Computed values

HSE03 run on K2TaVO6 (No. 123), lattice fixed to that of K2TaNbO6 finished: computed min. direct gap = 1.241 eV
rev-vdW-DF2 run on AlB3N4 (No. 44) finished: computed min. direct gap = 2.717 eV
HSE06@PBE run on In2AlGaO6 (Cm), -3% biaxial strain in the (100) plane finished: computed min. direct gap = 3.975 eV
DFT-HSE06 run on BaLa3Sb3S (P-6m2), at 6 GPa finished: computed min. direct gap = 1.476 eV
HSE06@PBE run on W2MoO9 (Cmmm) finished: computed min. direct gap = 2.624 eV
DFT-HSE06 run on Ga2Al2SbAs3 (No. 38), uniaxial ε_[010] = +1.5%, ε_⊥ = 0 finished: computed min. direct gap = 1.083 eV
HSE06@PBE run on tetragonal WO3 (P4/ncc), at 4 GPa finished: computed min. direct gap = 2.871 eV [experimental value: WO3 (P21/c) at ambient pressure: smallest direct gap 3.5 eV (direct optical gap, photoelectrochemical)]
RPBE run on ZnS (No. 156), uniaxial ε_[0001] = -3.6%, ε_⊥ = 0 finished: computed min. direct gap = 2.786 eV [experimental value: unstrained ZnS (zincblende, F-43m): band gap 3.7 eV (300 K)]
r²SCAN+rVV10 run on ScCu3Se3 (No. 148) finished: computed min. direct gap = 1.097 eV
RPBE run on CuGaSSe (No. 9), +2.4% biaxial strain parallel to (100) finished: computed min. direct gap = 0.301 eV [experimental value: unstrained CuGaSSe (I-42d): band gap 2.08 eV (experimental value quoted from Samanta)]
DFT-HSE06 run on ordered Mg0.6Cd0.4O (No. 71), lattice fixed to that of Mg3Zn2O5 finished: computed min. direct gap = 4.096 eV
HSE06@PBE run on YIn4N5 (I4/m) finished: computed min. direct gap = 1.707 eV
PBE0@PBE run on Sn2GeSi3N8 (No. 6) finished: computed min. direct gap = 4.035 eV
PW91 run on Mo2Se2STe, sheet finished: computed min. direct gap = 1.422 eV
HSEsol run on Ga4AlAs5 (I-4m2), on the lattice of Ga4AlP5 finished: computed min. direct gap = 1.839 eV [experimental value: Al0.2Ga0.8As (alloy, F-43m): band gap 1.7 eV (film, host layers of quantum well solar cell)]
DFT-HSE06 run on In2GaAl2As5 (No. 160) finished: computed min. direct gap = 0.999 eV
DFT-PBE run on In4Ga3P7 (No. 160) finished: computed min. direct gap = 0.515 eV
DFT-r2SCAN run on TlNaBa2I6 (P4/mmm) finished: computed min. direct gap = 3.193 eV
DFT-PBE run on SrSnS3 (No. 160) finished: computed min. direct gap = 0.517 eV
PBE0@PBE run on NaNbO3 (No. 38) finished: computed min. direct gap = 5.499 eV [experimental value: NaNbO3 (Pbcm): smallest direct gap 4.45 eV (295 K, spectroscopic ellipsometry)]
PBE0@PBE run on HfPtS2Se2, sheet, in-plane strain: +1.6%, biaxial finished: computed min. direct gap = 2.492 eV
mBJ run on ordered Sn0.75Ge0.25O (No. 12), +3% [001] uniaxial strain finished: computed min. direct gap = 1.290 eV
HSE06@PBE run on AlTaO4 (Cmmm), +2% biaxial strain in the (100) plane, other dimensions held finished: computed min. direct gap = 3.857 eV
DFT-PBE run on half-Heusler TaFeSb finished: computed min. direct gap = 1.495 eV